{"formula": "monoclinic HfTa2Nb3N6", "sg": "Pm", "xc": "SevenNet-l3i5 (machine-learned potential)", "cell volume per atom [Å³/atom]": 11.0}
{"formula": "monoclinic ZnCd", "sg": "C2/m", "xc": "DFT (PBEsol)", "cell volume per atom [Å³/atom]": 18.0}
{"formula": "3R-MoSe2", "sg": "R3m", "xc": "DFT (LDA)", "cell volume per atom [Å³/atom]": 19.3}
{"formula": "NbW4", "sg": "I4/mmm", "xc": "DFT (r2SCAN)", "cell volume per atom [Å³/atom]": 16.3}
{"formula": "ZnHgSTe", "sg": "R3m", "xc": "DFT (PBEsol)", "cell volume per atom [Å³/atom]": 26.5}
{"formula": "monoclinic TaVH", "sg": "Cm", "xc": "PET-OMat-S (machine-learned potential)", "cell volume per atom [Å³/atom]": 11.4}
{"formula": "orthorhombic Ga4AlSb5", "sg": "Imm2", "xc": "optB88-vdW", "cell volume per atom [Å³/atom]": 30.5}
{"formula": "monoclinic PdPt3Ge4", "sg": "Pm", "xc": "DFT (LDA)", "cell volume per atom [Å³/atom]": 15.9}
{"formula": "orthorhombic MgZr2TiBi2", "sg": "Immm", "xc": "PET-MAD-S 1.6 (machine-learned potential)", "cell volume per atom [Å³/atom]": 22.8}
{"formula": "Ga2AsSb", "sg": "P3m1", "xc": "DFT (LDA)", "cell volume per atom [Å³/atom]": 25.2}
{"formula": "rhombohedral ScAlO3 (scandium aluminate)", "sg": "R-3c", "xc": "SevenNet-l3i5 (machine-learned potential)", "cell volume per atom [Å³/atom]": 9.7, "measured": "ScAlO3 (Pnma): volume = 9.30 Å³/atom (diffraction)"}
{"formula": "La3Pd2", "sg": "R-3", "xc": "DFT (r2SCAN)", "cell volume per atom [Å³/atom]": 28.2}
{"formula": "In6AlGaAs4Sb4", "sg": "Pm", "xc": "PET-OMAD-S (machine-learned potential)", "cell volume per atom [Å³/atom]": 29.9}
{"formula": "SnSi3Ge4", "sg": "P-43m", "xc": "GFN1-xTB (tight binding)", "cell volume per atom [Å³/atom]": 24.1}
{"formula": "hexagonal HfReSi", "sg": "P-62m", "xc": "DFT (r2SCAN)", "cell volume per atom [Å³/atom]": 15.6}
{"formula": "Zn3HgTe4", "sg": "P-43m", "xc": "MACE-MPA-0 (machine-learned potential)", "cell volume per atom [Å³/atom]": 31.5}